Computed values

According to GGA-PBE, Ti6CN5 (space group C2/m) has a volume of 9.7 Å³ per atom.

According to GGA-PBEsol, tetragonal BaWSb2 (space group I4/mmm, no. 139) has a volume of 27.6 Å³ per atom.

At the GFN1-xTB (tight binding) level, tetragonal SnSi4C5 (space group I-4m2, no. 119) (-1.5% equibiaxial strain in (001)) shows a volume of 11.5 Å³ per atom.

According to PET-OMat-S (machine-learned potential), trigonal AlMoN2 (space group P-3m1, no. 164) has a volume of 9.3 Å³ per atom.

At the SevenNet-0 (machine-learned potential) level, ZnS (space group P3m1) (-2.4% uniaxial strain along [0001]) shows a volume of 20.0 Å³ per atom. Measurements on unstrained ZnS (4-layer polytype, P63mc) find a volume of 19.81 Å³/atom (diffraction).

According to PET-OMat-S (machine-learned potential), wurtzite MgO (space group P63mc) has a volume of 12.2 Å³ per atom. In experiments on MgO (Fm-3m), the volume is 9.28 Å³/atom (77 K, diffraction).

At the RPBE level, trigonal In2PSb (space group P3m1, no. 156) shows a volume of 32.0 Å³ per atom.

According to GGA-PBEsol, tetragonal Ba2VNbO6 (space group P4/mmm, no. 123) (under uniaxial strain of -0.75% in the [001] direction) has a volume of 12.9 Å³ per atom.

According to GGA-PBEsol, cubic RbOs2O6 (space group Fd-3m, no. 227) (under uniaxial strain of +3% in the [001] direction) has a volume of 14.7 Å³ per atom. In experiments on unstrained RbOs2O6 (Fd-3m), the volume is 14.37 Å³/atom (300 K, diffraction).

According to r²SCAN, rhombohedral PbGe4Se3Te2 (space group R3m, no. 160) has a volume of 26.5 Å³ per atom.

At the EAM (force field) level, TiWCu6 (space group Pmm2) shows a volume of 13.3 Å³ per atom.

At the GGA-PBEsol level, MnFeNi6 (space group P4/mmm) (+3.6% biaxial strain in the (110) plane) shows a volume of 11.3 Å³ per atom.